DFT results

Ti₃VO₈ (titanium vanadium oxide) (Cm), (001) biaxial strain, ε = -2% | DFT-PBEsol | net moment 0.1 μB/atom
ordered AlSe₀.₅S₀.₅ (Pmn2₁), uniaxially strained by +0.8% along [100] | DFT-PBE | lattice constant a 3.775 Å | lattice constant b 9.345 Å | lattice constant c 5.783 Å | density 2.686 g/cm³ | mean distance to the nearest neighbour 2.389 Å | shortest distance from Se to its first shell of neighbours 2.455 Å
thallium gallium disulfide, freestanding sheet, in-plane εxx = εyy = -1% | DFT (LDA) | energy relative to the unstrained cell 1.913 meV/atom | mean in-plane stress, positive in tension -0.937 N/m
WFeZn₂ intermetallic (P4/mmm) | DFT-r2SCAN | net moment 0.7 μB/atom
1T-platinum ditelluride | PBE+D3(BJ) (remark: without LO-TO splitting) | top optical phonon 170 cm-1
ordered In₀.₅Ga₀.₅S₀.₅Se₀.₅ (P3m1) | DFT-HSE06 | calculated band gap 1.4 eV
t-hafnium oxide | PW91 | volume 11 Å³/atom; vs lab value: HfO2 (P21/c): volume = 11.53 Å³/atom (diffraction)
LaAlS3 (I-4m2), on the lattice of LaAlSe3 | DFT-PBEsol | bulk modulus 38 GPa
Ti₂CuAl₃ intermetallic (Cm), (010) biaxial strain, ε = +1.5% | MACE-MPA-0 (machine-learned potential) | energy relative to the unstrained cell 2.928 meV/atom | mean in-plane stress, positive in tension 1.984 GPa
rock-salt lead sulfide, sheared by +1.2% between the [001] and [110] axes | PET-MAD-S 1.6 (machine-learned potential) | energy relative to the unstrained cell 0.173 meV/atom | shear stress 0.186 GPa
CoRh₂ intermetallic (Fm3̄m) | optB86b-vdW | density of states within about 0.2 eV of the Fermi level 1.896 states/eV per atom | mean Fermi velocity 2.089 10⁵ m/s | spin polarisation near the Fermi level -1.54 % | largest spin moment on one atom 1.778 μB
NbMoN₂ (niobium molybdenum nitride) (P3̄m1), uniaxially strained by -4.5% along [0001] | PET-OMAD-S (machine-learned potential) | energy relative to the unstrained cell 40.57 meV/atom | uniaxial stress, positive in tension -27.86 GPa
sodium bismuth sulfide (Fddd) | DFT-PBEsol | calculated band gap 0.8 eV; vs lab value: NaBiS2 (alloy, Fm-3m): band gap = 1.4 eV (nanostructure, optical absorption)
spinel zinc manganite | PET-OMat-S (machine-learned potential) (remark: not the ground state) | volume 11 Å³/atom; vs lab value: volume = 10.80 Å³/atom (diffraction)
cubic rubidium lead bromide (Pm3̄m), at 4 GPa | WC | hole mass (harmonic mean over directions) 0.087 m_e
HfWTi₂O₈ (hafnium tungsten titanium oxide) (Pmmm), (001) biaxial strain, ε = +2.4% | DFT-PBEsol | lattice constant a 3.089 Å | lattice constant b 6.760 Å | lattice constant c 6.658 Å | density 7.000 g/cm³ | mean distance to the nearest neighbour 2.011 Å | shortest distance from W to its first shell of neighbours 1.988 Å
wurtzite aluminum nitride | DFT (LDA) | hole mass (harmonic mean over directions) 0.660 m_e
ordered In₀.₅Al₀.₅As₀.₅Sb₀.₅ (Pmm2), (100) biaxial strain, ε = -3% | PET-OMAD-S (machine-learned potential) | volume 27 Å³/atom
PtPdSi₂ (platinum palladium silicide) (Pmc2₁), (010) biaxial strain, ε = +1.2% | DFT-r2SCAN | longest distance from Si to its first shell of neighbours 2.859 Å | strain normal to the (010) plane -1.135 %
ordered In₀.₅Ga₀.₅As (Pmn2₁) | DFT-r2SCAN | calculated band gap 0.3 eV; vs lab value: In0.5Ga0.5As (alloy, F-43m): band gap = 0.81 eV
ordered Hg₀.₅Cd₀.₅S₀.₇₅Se₀.₂₅ (P3m1) | Stillinger-Weber (force field) | bulk modulus 61 GPa
ordered Ta₀.₅Nb₀.₅Co₃ (P4/mmm), uniaxially strained by -1% along [100] | MACE-MPA-0 (machine-learned potential) | volume 12 Å³/atom
talmessite (Ca₂MgH₄As₂O₁₀) | DFT (LDA) (remark: doubtful: it includes the strain energy of another functional's geometry) | energy of formation -2.2 eV/atom
In₃Ga₂AlSb₆ (indium gallium aluminum antimonide) (P3m1) | PET-OMat-S (machine-learned potential) | bulk modulus 40 GPa